Calculations on AgHBr₂ in I4/mcm, no. 140 with HSE06 yield a density of 5.235 g/cm³, a mean distance to the nearest neighbour of 2.051 Å, a lattice constant a of 6.997 Å, a lattice constant c of 6.963 Å and a mean distance from the Ag site to its 8 nearest neighbours of 3.124 Å. With PBEsol, we obtain for HfMo₂CrN₄ in P6̄m2, no. 187 (ordered P6̄m2 structure with 14% unlike-atom pairs) a density of 10.11 g/cm³, a mean distance to the nearest neighbour of 2.132 Å, a lattice constant a of 2.863 Å and a lattice constant c of 22.14 Å. With r2SCAN, we obtain for Pb₃HgSe₄ in P1, no. 1 a density of 8.085 g/cm³, a mean distance to the nearest neighbour of 2.804 Å, a lattice constant a of 7.570 Å, a lattice constant b of 8.549 Å, a lattice constant c of 8.696 Å and a mean distance from the Se site to its first shell of neighbours of 3.042 Å. With PBEsol, we obtain for sodium yttrium chloride (Na₃YCl₆) in R3̄, no. 148 a density of 2.350 g/cm³, a mean distance to the nearest neighbour of 2.660 Å, a lattice constant a of 7.008 Å, a lattice constant c of 18.47 Å and a mean distance from the Y site to its 6 nearest neighbours of 2.618 Å. In experiments on it, a = 6.973, c = 18.684 Å (diffraction structure refinement). With HSE06, we obtain for KLiMg₃O₄ in Cm, no. 8 a density of 2.734 g/cm³, a mean distance to the nearest neighbour of 2.038 Å, a lattice constant a of 11.40 Å, a lattice constant b of 3.388 Å, a lattice constant c of 7.976 Å and a β of the conventional cell of 133.8 °. Calculations on Zn₂SiAs₃ in Cm, no. 8 with r2SCAN yield a density of 4.931 g/cm³, a mean distance to the nearest neighbour of 2.379 Å, a lattice constant a of 6.958 Å, a lattice constant b of 12.03 Å, a lattice constant c of 3.609 Å and a β of the conventional cell of 121.2 °. Calculations on CrMn₂Cl₆ in C2/m, no. 12 with r2SCAN+rVV10 yield a density of 3.088 g/cm³, a mean distance to the nearest neighbour of 2.482 Å, a lattice constant a of 6.467 Å, a lattice constant b of 3.578 Å, a lattice constant c of 17.42 Å and a β of the conventional cell of 92.13 °. With r2SCAN, we obtain for Ga2SiO5 in Pnma a density of 4.547 g/cm³, a mean distance to the nearest neighbour of 1.707 Å, a lattice constant a of 7.886 Å, a lattice constant b of 5.943 Å and a lattice constant c of 7.716 Å. With PBEsol, we obtain for wurtzite cadmium sulfide (wurtzite starting geometry) a density of 4.833 g/cm³, a mean distance to the nearest neighbour of 2.525 Å, a lattice constant a of 4.130 Å, a lattice constant c of 6.722 Å and a shortest distance from Cd to another atom of 2.525 Å. As measured, it has a density of 4.82 g/cm³ (hexagonal, 298 K) and a = 4.137 Å (wurtzite, 300 K). Calculations on Ti₃Mo₂Ru₅ in P4/mmm, no. 123 with r2SCAN yield a density of 9.631 g/cm³, a mean distance to the nearest neighbour of 2.647 Å, a lattice constant a of 2.995 Å, a lattice constant c of 16.16 Å and a mean distance from the Ti site to its 12 nearest neighbours of 2.744 Å. Calculations on rubidium lead iodide (RbPbI₃) in R3̄c, no. 167 with HSE06 yield a density of 4.614 g/cm³, a mean distance to the nearest neighbour of 3.307 Å, a lattice constant a of 8.918 Å, a lattice constant c of 21.11 Å and a mean distance from the I site to its 2 nearest neighbours of 3.215 Å. Calculations on Nb2MoIr in Fm-3m with PBEsol yield a density of 12.31 g/cm³, a mean distance to the nearest neighbour of 2.749 Å, a lattice constant a of 6.348 Å and a mean distance from the Ir site to its 8 nearest neighbours of 2.749 Å.